Formula & Space group & System & Functional & Result & observed \\
\hline
FeB2 & Pnma & at 20 GPa & DFT (r2SCAN) & lowest Γ-point phonon frequency excluding acoustic modes (imaginary reported as negative) 275.4 cm-1; orientation-averaged phonon thermal conductivity at 300 K 75.02 W/(m·K); direction-averaged lattice contribution to the thermal conductivity at 300 K with every element isotopically pure 78.81 W/(m·K) & - \\
CaInFeF6 & P3m1, no. 156 & - & DFT (r2SCAN) & lowest Γ-point phonon frequency excluding acoustic modes (imaginary reported as negative) -128.7 cm-1 & - \\
Sr3Sc2O6 & I4/mmm, no. 139 & - & DFT (PBEsol) & lowest Γ-point phonon frequency excluding acoustic modes (imaginary reported as negative) 63.33 cm-1; mean electronic dielectric constant ε_∞ 4.093; zero-frequency electronic refractive index (directional average) 2.023; optical anisotropy Δn (n_e − n_o) -0.012 & - \\
C2H6Zn & P21/c, no. 14 & at 2 GPa & r²SCAN+D3(BJ) & lowest Γ-point phonon frequency excluding acoustic modes (imaginary reported as negative) 65.48 cm-1 & - \\
In4GaPSb4 & R3m & - & SevenNet-l3i5 (machine-learned potential) & lowest Γ-point phonon frequency excluding acoustic modes (imaginary reported as negative) 22.67 cm-1 & - \\
wurtzite BN & - & - & DFT (PBEsol) & lowest Γ-point phonon frequency excluding acoustic modes (imaginary reported as negative) 468.6 cm-1; mean electronic dielectric constant ε_∞ 4.645; zero-frequency electronic refractive index (directional average) 2.155; optical anisotropy Δn (n_e − n_o) 0.037 & BN (4-coordinated): refractive index 2.117 (at 589 nm); BN (cubic, F-43m): electronic permittivity 4.5 (300 K); BN (hexagonal layered (hBN), P63/mmc): size of the birefringence 0.9 (single crystal, at 250 nm, optically negative, imaging spectroscopic ellipsometry) \\
NbO & R-3m, no. 166 & - & LDA+SOC & lowest Γ-point phonon frequency excluding acoustic modes (imaginary reported as negative) 269.6 cm-1 & - \\
VP2 & P6/mmm, no. 191 & - & SevenNet-l3i5 (machine-learned potential) & lowest Γ-point phonon frequency excluding acoustic modes (imaginary reported as negative) -112.1 cm-1 & - \\
Rb4HCl2Br & P2/m, no. 10 & -0.5% uniaxial strain along [100] & DFT (r2SCAN) & lowest Γ-point phonon frequency excluding acoustic modes (imaginary reported as negative) 36.20 cm-1 & - \\
cubic perovskite BaMoO3 & Pm-3m, no. 221 & +1.2% biaxial strain in the (001) plane & DFT (r2SCAN) & lowest Γ-point phonon frequency excluding acoustic modes (imaginary reported as negative) 139.1 cm-1 & - \\
Cd2Hg3STe4 & Cm, no. 8 & -0.8% uniaxial strain along [010] & Stillinger-Weber (force field) & lowest Γ-point phonon frequency excluding acoustic modes (imaginary reported as negative) 37.62 cm-1 & - \\
Ca4NPTe & Cmcm & - & DFT (r2SCAN) & lowest Γ-point phonon frequency excluding acoustic modes (imaginary reported as negative) -31.34 cm-1; mean electronic dielectric constant ε_∞ 6.809; zero-frequency electronic refractive index (directional average) 2.609 & - \\
Al5AsSb4 & I-4m2, no. 119 & - & DFT (PBEsol) & lowest Γ-point phonon frequency excluding acoustic modes (imaginary reported as negative) 51.22 cm-1; orientation-averaged phonon thermal conductivity at 300 K 25.85 W/(m·K); κ_lat ⊥ c at 300 K 29.31 W/(m·K); direction-averaged lattice contribution to the thermal conductivity at 300 K with every element isotopically pure 26.26 W/(m·K) & - \\
Ba3PbSn2O9 & P-3m1, no. 164 & - & DFT (PBEsol) & lowest Γ-point phonon frequency excluding acoustic modes (imaginary reported as negative) -64.80 cm-1 & - \\
zinc blende BP & F-43m, no. 216 & +2% uniaxial strain along [110] & DFT (r2SCAN) & lowest Γ-point phonon frequency excluding acoustic modes (imaginary reported as negative) 791.6 cm-1; mean electronic dielectric constant ε_∞ 8.766; zero-frequency electronic refractive index (directional average) 2.961 & unstrained BP (F-43m): refractive index 3.34 (at 458 nm, 298 K, Brewster angle); unstrained BP (zinc-blende, F-43m): electronic permittivity 8.2 \\
NaAgHgSiSeTe3 & P1, no. 1 & - & DFT (PBEsol) & lowest Γ-point phonon frequency excluding acoustic modes (imaginary reported as negative) 26.11 cm-1 & - \\
BaSe3 & Cmcm, no. 63 & - & DFT (LDA) & lowest Γ-point phonon frequency excluding acoustic modes (imaginary reported as negative) 41.87 cm-1 & - \\
La6MoO12 & R-3 & at 4 GPa & DFT (r2SCAN) & lowest Γ-point phonon frequency excluding acoustic modes (imaginary reported as negative) 87.51 cm-1; mean electronic dielectric constant ε_∞ 4.628; zero-frequency electronic refractive index (directional average) 2.151; optical anisotropy Δn (n_e − n_o) -0.071 & - \\
NiAs-type AlP & P63/mmc & at 4 GPa & HSE12s & lowest Γ-point phonon frequency excluding acoustic modes (imaginary reported as negative) 203.4 cm-1 & - \\
TiTaRuAl3 & Amm2 & - & DFT (PBEsol) & lowest Γ-point phonon frequency excluding acoustic modes (imaginary reported as negative) 112.6 cm-1 & - \\
Ta2Te & P4/nmm & - & HSE06+D3(BJ) & lowest Γ-point phonon frequency excluding acoustic modes (imaginary reported as negative) 37.53 cm-1 & - \\
CaScCu2Pb2 & P-3m1, no. 164 & +0.5% biaxial strain in the (0001) plane & DFT (PBEsol) & lowest Γ-point phonon frequency excluding acoustic modes (imaginary reported as negative) 60.56 cm-1 & - \\
SrLaAuS3 & Cmcm & on the lattice of SrYAuS3 & DFT (PBEsol) & lowest Γ-point phonon frequency excluding acoustic modes (imaginary reported as negative) 47.41 cm-1 & - \\
CsCd2 & Imma, no. 74 & - & DFT (LDA) & lowest Γ-point phonon frequency excluding acoustic modes (imaginary reported as negative) 31.48 cm-1 & - \\
NiAu4Cu & P4/mmm, no. 123 & - & EAM (force field) & lowest Γ-point phonon frequency excluding acoustic modes (imaginary reported as negative) 50.44 cm-1 & - \\
HfZr2TiO8 & I-42m & - & DFT (r2SCAN) & lowest Γ-point phonon frequency excluding acoustic modes (imaginary reported as negative) 105.2 cm-1 & - \\
TiPtCu2 & Cmcm, no. 63 & - & DFT (PBEsol) & lowest Γ-point phonon frequency excluding acoustic modes (imaginary reported as negative) 71.59 cm-1; λ_ep 0.473; mean free path of electrons at 300 K 3.001 nm & - \\
TiO & P-62m & +4.5% biaxial strain in the (0001) plane & DFT (PBEsol) & lowest Γ-point phonon frequency excluding acoustic modes (imaginary reported as negative) 242.2 cm-1 & - \\
VMoN & P4/nmm, no. 129 & on the lattice of NbMoN & DFT (PBEsol) & lowest Γ-point phonon frequency excluding acoustic modes (imaginary reported as negative) 111.3 cm-1 & - \\
K2YO6Br & Fm-3m, no. 225 & - & DFT (r2SCAN) & lowest Γ-point phonon frequency excluding acoustic modes (imaginary reported as negative) 136.4 cm-1; mean electronic dielectric constant ε_∞ 3.823; zero-frequency electronic refractive index (directional average) 1.955; optical anisotropy Δn (n_e − n_o) 0.000 & - \\
Heusler MnFe2Si & - & -0.8% biaxial strain in the (110) plane & DFT (PBEsol) & lowest Γ-point phonon frequency excluding acoustic modes (imaginary reported as negative) 252.4 cm-1 & - \\
PdS2Cl6 & P-1, no. 2 & at 2 GPa & HSE06+D3 & lowest Γ-point phonon frequency excluding acoustic modes (imaginary reported as negative) 58.83 cm-1 & - \\